zircon-type YbAsO<sub>4</sub> (uniaxial [001] strain of +3%) was studied in MACE-MPA-0 (machine-learned potential), where its cell volume per atom equals 14.3 Å³ per atom. Experiment gives unstrained YbAsO4 (I41/amd) a volume of 12.64 Å³/atom (293 K, diffraction).
orthorhombic NbW<sub>3</sub>S<sub>4</sub>Se<sub>4</sub> (Imm2) (uniaxial [001] strain of +1%) was studied in r²SCAN+D3(BJ), where its largest Nb–ligand distance in the first coordination shell equals 2.565 Å and its strain averaged over the two transverse directions equals -0.172 %.
monoclinic C<sub>18</sub>H<sub>8</sub>Se<sub>4</sub> (P2<sub>1</sub>/c) (at the lattice parameters of C<sub>18</sub>H<sub>8</sub>S<sub>4</sub>) was studied in TASK, where its hole eff. mass (directional harmonic avg.) equals 1.109 mₑ.
chalcopyrite CuGaTe2 (I-42d) (+3% uniaxial strain along [100]) was studied in DFT (PBEsol) (remark: doubtful: the gap is so narrow that the bands may be inverted), where its hole eff. mass (directional harmonic avg.) equals 0.084 mₑ. Measurements on CuGaTe2 (I-42d) find a hole mass of 0.65 m_e (powder, doped, 300 K, density-of-states mass from measured Seebeck and Hall data).